Simulation summary

With r2SCAN+rVV10, we obtain for Bi2Sn2Te3 (space group R-3m) a volume of 32.5 Å³/atom.
Calculations on NiAlIO6 (space group P42nm) with DFT (r2SCAN) yield a volume of 10.0 Å³/atom.
With DFT (r2SCAN), we obtain for V2O3(SO4)2 (space group P21/c) a volume of 13.7 Å³/atom. Experiment gives it a volume of 13.47 Å³/atom (diffraction).
Calculations on Na17Li3H2(CH3)2(CN2)8 (space group P1) with r2SCAN+rVV10 yield a volume of 11.8 Å³/atom.
With DFT (r2SCAN), we obtain for LuIn3O6 (space group R-3) a volume of 13.0 Å³/atom.
Calculations on ScGaS3 (space group Cmc21) with r2SCAN+rVV10 yield a volume of 21.7 Å³/atom.
With DFT (r2SCAN), we obtain for KHg2 (space group P6/mmm) a volume of 31.0 Å³/atom. Experiment gives KHg2 (Imma) a volume of 30.55 Å³/atom (diffraction).
With DFT (r2SCAN), we obtain for Ni5Fe4S4 (space group I4/m) a volume of 13.5 Å³/atom.
With r2SCAN+rVV10, we obtain for K2ZnSe2 (space group Ibam) a volume of 28.7 Å³/atom.
With r2SCAN+rVV10, we obtain for KRh6Ga4Te2 (space group P4/mmm) a volume of 18.0 Å³/atom.
Calculations on SrSiAs2 (space group I-42d) with DFT (r2SCAN) yield a volume of 25.5 Å³/atom.
Calculations on TlAuS2 (space group P4/mbm) with hybrid DFT (HSE06) yield a volume of 25.9 Å³/atom.
Calculations on Li3Mg22ZrGe13 (space group R3) with DFT (r2SCAN) yield a volume of 21.4 Å³/atom.
With DFT (r2SCAN), we obtain for Mn4AlN5 (space group R-3m) a volume of 9.0 Å³/atom.
With DFT (r2SCAN), we obtain for Zr2SiSeS (space group P4/nmm) a volume of 19.0 Å³/atom.
Calculations on Sc3InO6 (space group Ia-3) with hybrid DFT (HSE06) yield a volume of 12.2 Å³/atom.
With DFT (PBEsol), we obtain for TlCuIn2S4 (space group I-42m) a volume of 25.1 Å³/atom.
Calculations on Mo3OsIr3 (space group P63/m) with r2SCAN+rVV10 yield a volume of 14.6 Å³/atom.
With optB86b-vdW, we obtain for CuBeTe2 (space group P-3m1) a volume of 23.9 Å³/atom.
Calculations on Ca9B6N11 (space group P4mm) (NSP calculation) with DFT (r2SCAN) yield a volume of 14.5 Å³/atom.
With DFT (r2SCAN), we obtain for LiSrNd3TiO8 (space group Cm) a volume of 13.0 Å³/atom.
Calculations on Cu2Ti2O5 (space group P-1) with DFT (r2SCAN) yield a volume of 15.7 Å³/atom.
Calculations on CsLaTe4 (space group P4/nbm) with r2SCANh yield a volume of 40.1 Å³/atom.
With DFT (r2SCAN), we obtain for CsMg6Ti11Cd3ZnB30 (space group P31m) a volume of 12.1 Å³/atom.
With DFT (r2SCAN), we obtain for Sc5Pt2In4 (space group Pbam) a volume of 20.8 Å³/atom.
Calculations on La10Os7Ir3Si10 (space group P-4m2) with DFT (r2SCAN) yield a volume of 21.6 Å³/atom.
With r2SCAN+rVV10, we obtain for Rb2Au (space group P-3m1) a volume of 55.9 Å³/atom.
Calculations on wolframite-type GaTaO4 (space group P2/c) with DFT (r2SCAN) yield a volume of 10.6 Å³/atom.
With HSEsol, we obtain for Mg4Cd4Zn7GeSe16 (space group I-4) a volume of 25.0 Å³/atom.
Calculations on (CS2)(S12) (space group R-3m) with r2SCAN+rVV10 yield a volume of 25.4 Å³/atom. In the lab, it shows a volume of 25.30 Å³/atom (diffraction).
With r2SCAN+U+rVV10, we obtain for W3MoO12 (space group P-1) (NSP calculation) a volume of 12.7 Å³/atom.
With r2SCAN+rVV10, we obtain for Mg2RuCl6 (space group C2/m) a volume of 21.1 Å³/atom.